Simulation summary

Calculations on Cd3HgTe4 (P-43m) (-1% biaxial strain in the (001) plane) with PET-OMat-S+D3(BJ) (machine-learned potential) yield a mean atomic volume of 34.7 A^3/atom. With revTPSS, we obtain for monoclinic ordered Si0.5Ge0.5 (Cm, #8) (biaxial ε_∥ = +3.6%, (001) plane) a mean atomic volume of 22.6 A^3/atom. With DFT-PBE, we obtain for monoclinic In2Ga5As7 (Cm, #8) (ordered Cm structure with 38% unlike-atom pairs) a mean atomic volume of 25.5 A^3/atom. Calculations on In3BN4 (P3m1) with PET-OMat-S (machine-learned potential) yield a mean atomic volume of 13.7 A^3/atom. Calculations on trigonal ordered Hg0.5Cd0.5Se (P3m1, #156) (pressure: 2 GPa) with MACE-MPA-0 (machine-learned potential) yield a mean atomic volume of 29.3 A^3/atom. With DFT (LDA), we obtain for orthorhombic ordered Hf0.5Zr0.25Ti0.25O2 (Amm2, #38) a mean atomic volume of 10.3 A^3/atom. Calculations on tetragonal YInF6 (P4/mmm, #123) with DFT-PBEsol yield a mean atomic volume of 19.1 A^3/atom. Calculations on monoclinic Ta2NbGe3Si3 (C2, #5) with DFT-PBEsol yield a mean atomic volume of 15.1 A^3/atom. With DFT (LDA), we obtain for orthorhombic ordered InTe0.5S0.5 (Ama2, #40) a mean atomic volume of 26.7 A^3/atom. With DFT-PBEsol, we obtain for rhombohedral Sn3TeSe3S2 (R3, #146) a mean atomic volume of 26.0 A^3/atom. With MACE-MPA-0 (machine-learned potential), we obtain for orthorhombic YSc2In2N5 (Immm, #71) (biaxial ε_∥ = -1%, (100) plane) a mean atomic volume of 12.6 A^3/atom. With DFT (LDA), we obtain for orthorhombic ordered HfSn0.5Ge0.5O4 (Cmm2, #35) a mean atomic volume of 11.3 A^3/atom. With DFT-PBEsol, we obtain for rhombohedral Mo6InS8 (R-3, #148) (biaxial ε_∥ = -2.25%, (0001) plane) a mean atomic volume of 17.7 A^3/atom. Calculations on tetragonal LuTaO4 (lutetium tantalate) (P-4m2, #115) (pressure: 4.5 GPa) with PET-OMAD-S (machine-learned potential) yield a mean atomic volume of 10.7 A^3/atom. Experimentally, LuTaO4 (P2/c) at ambient pressure has a volume of 11.92 Å³/atom (diffraction). With SevenNet-l3i5 (machine-learned potential), we obtain for V2CO (R-3m) a mean atomic volume of 10.0 A^3/atom. Calculations on HgZn3S3Se (P3m1) (+2% uniaxial strain along [1-100]) with DFT-PBEsol yield a mean atomic volume of 21.6 A^3/atom. With DFT-PBE, we obtain for tetragonal ordered PbHf0.5Ti0.5O3 (P4mm, #99) (biaxial ε_∥ = +2%, (001) plane) a mean atomic volume of 14.0 A^3/atom. With PET-MAD-S 1.6 (machine-learned potential), we obtain for monoclinic Hf2Ti6CN3 (C2/m, #12) a mean atomic volume of 13.2 A^3/atom. Calculations on Mn2TeSe (R-3m) with DFT-PBEsol yield a mean atomic volume of 20.4 A^3/atom. With DFT-PBEsol, we obtain for trigonal GeTaCSn (P3m1, #156) a mean atomic volume of 18.0 A^3/atom. With DFT-PBEsol, we obtain for tetragonal ZnCr2O4 (zinc chromite) (I4_1/amd, #141) a mean atomic volume of 10.1 A^3/atom. In experiments on ZnCr2O4 (Fd-3m), the volume is 10.32 Å³/atom (298 K, diffraction). Calculations on monoclinic FeCo2Pd (C2/m, #12) with EAM (force field) yield a mean atomic volume of 12.1 A^3/atom. Calculations on rhombohedral Bi3SbS6 (R3m, #160) with SevenNet-0+D3(BJ) (machine-learned potential) yield a mean atomic volume of 25.0 A^3/atom. Calculations on rhombohedral ordered Cd0.5Zn0.5S0.5Se0.5 (R3m, #160) (biaxial ε_∥ = +1%, (0001) plane) with Stillinger-Weber (force field) yield a mean atomic volume of 23.9 A^3/atom.